HfTaN2 (P-6m2), in the HfWN2 lattice by LAK -> mean density of states in a window of roughly ±0.2 eV centred on EF 0.489 states/eV per atom, avg. Fermi velocity vF 3.556 10⁵ m/s
Mn2BiAsO6 (Cmc21) by PBE+U -> a 8.429 Å, unit-cell parameter b 12.32 Å, cell length c 5.480 Å
Sc2InN3 (C2/m) by PET-MAD-S 1.6 (machine-learned potential) -> formation energy -1.5 eV/atom
WMoSi4 (P2) by DFT (PBEsol) -> shortest bond length from Si to its first coordination sphere 2.546 Å, d_max from Si to its first coordination shell 2.678 Å
Sb2TlP3 (P-6m2) by MACE-MPA-0 (machine-learned potential) -> elastic constant C11 38.95 GPa, elastic constant C12 53.68 GPa, elastic constant C13 12.62 GPa, elastic constant C33 79.05 GPa, elastic constant C44 2.41 GPa
L21 ScAg2In, in the ScAg2Al lattice by revTPSS -> calculated E_gap 0.0 eV
Sn4As3 (R-3m) by DFT (PBEsol) -> a 4.085 Å, cell length c 35.85 Å, density 6.728 g/cm³, mean nearest-neighbor separation 2.802 Å; vs measured: a = 4.09, c = 36.06 Å (laitakarite type)
TeSe (P4/mmm) by PET-OMAD-S (machine-learned potential) -> volume per atom 26 Å³/atom
hexagonal GaP, (0001) biaxial strain, ε = +0.75% by DFT (PBE) -> a 3.909 Å, cell length c 6.376 Å, density 3.962 g/cm³, mean nearest-neighbor separation 2.393 Å, shortest bond length from Ga to its first coordination sphere 2.393 Å, d_max from Ga to its first coordination shell 2.394 Å; vs measured: GaP (P63mc): a = 3.842, c = 6.335 Å (nanostructure, synchrotron X-ray diffraction); unstrained GaP (zincblende, F-43m): density = 4.14 g/cm³ (300 K)
Ta2NbC3 (C2/m) by DFT (PBE) -> a 16.46 Å, unit-cell parameter b 3.164 Å, cell length c 5.484 Å, density 12.11 g/cm³, mean nearest-neighbor separation 2.232 Å, β (conventional cell) 109.5 degrees
MoS2, 2D sheet, strained +2.4% along both in-plane axes by DFT (LDA) -> calculated min. direct gap 1.603 eV
HfTi2VO8 (Cm), +3% biaxial strain parallel to (001), zero out-of-plane strain by PBE+U -> magnetic moment 0.1 μB/atom
Pb2Ge3Si3 (Cm) by PET-OMAD-S (machine-learned potential) (remark: without LO-TO splitting) -> highest-frequency Γ mode without LO–TO splitting 442 cm-1
SnTiN2Cl2 (Pmm2) by PBE+D3(BJ) (remark: doubtful) -> average distance from the Sn site to its 4 nearest neighbors 2.135 Å
Sr2HfZrO6 (P4/mmm) by DFT (PBE) -> density 6.253 g/cm³, mean nearest-neighbor separation 2.245 Å, a 4.156 Å, cell length c 8.315 Å, average distance from the Zr site to its 6 nearest neighbors 2.083 Å
TiHf2NbO8 (Pmmm), +2.4% biaxial strain in the (100) plane, other dimensions held by SCAN -> magnetic moment 0.0 μB/atom
Al3P2As (Imm2), uniaxial strain ∥ [001]: -2.25% by HSE06@PBE -> calculated E_gap 2.0 eV
Pb2ZrTiO6 (Pmm2), +1% biaxial strain parallel to (001), zero out-of-plane strain by SCAN (remark: doubtful) -> average electron effective mass 0.51 mₑ
CaCdZnSb2 (P3m1) by DFT (PBEsol) (remark: doubtful) -> mean density of states in a window of roughly ±0.2 eV centred on EF 0.031 states/eV per atom
CoRuAl2 (P4/mmm) by DFT (PBEsol) -> mean density of states in a window of roughly ±0.2 eV centred on EF 0.582 states/eV per atom, VRH shear modulus G 117.7 GPa, Young's modulus E in the Hill approximation 295.9 GPa, elastic constant C11 321.3 GPa, elastic constant C12 136.3 GPa, elastic constant C13 143.4 GPa
ScAlAs2 (P3m1) by WC (remark: doubtful) -> hole conductivity effective mass (directional harmonic mean) 0.486 mₑ
Cr2OSCl2 (Pmm2), in the Cr2OSBr2 lattice by DFT (LDA) -> magnetic moment 1.0 μB/atom
Pd2PtCo3O6 (C2/m), at 2.5 GPa by PW91 -> volume per atom 10 Å³/atom
Ru2RhAgAl4 (R-3m) by SevenNet-0 (machine-learned potential) -> minimum optical phonon frequency ω_min at the Γ point (imaginary modes negative) 68.67 cm-1
SnSb (P4/mmm), uniaxial strain ∥ [110]: +1.5% by DFT (PBEsol) (remark: doubtful) -> avg. Fermi velocity vF 11.50 10⁵ m/s
KMnP (P4/nmm) by PW91 (remark: not the ground state) -> mean density of states in a window of roughly ±0.2 eV centred on EF 0.745 states/eV per atom, spin polarisation near the Fermi level -44.86 %, maximum site-projected spin moment 1.702 Bohr magnetons; vs measured: ordered moment = 3.96 μB (powder, for Mn, 12 K, neutron diffraction)
LiFeHf2O6 (Amm2) by DFT (r2SCAN) (remark: not the ground state) -> magnetic moment 0.5 μB/atom
6H-SiC (P63mc), (11-20) biaxial strain, ε = +1.2% by DFT (PBEsol) -> calculated min. direct gap 2.948 eV; vs measured: unstrained SiC (3C, F-43m): smallest direct gap = 6.0 eV (298 K)
anti-K2NiF4-type Ca4Sb2O, (001) biaxial strain, ε = -3% by DFT (r2SCAN) -> calculated min. direct gap 1.430 eV
TaMoC2 (R-3m), (10-10) biaxial strain, ε = +3.6% by DFT (LDA) -> calculated E_gap 0.0 eV
RuSe2 (Pa-3) by HSE03 -> calculated E_gap 0.9 eV; vs measured: optical gap = 1.0 eV (298 K)
VW2NbS8 (Pmm2), (010) biaxial strain, ε = +1.5% by PBE+D3(BJ) -> magnetic moment 0.0 μB/atom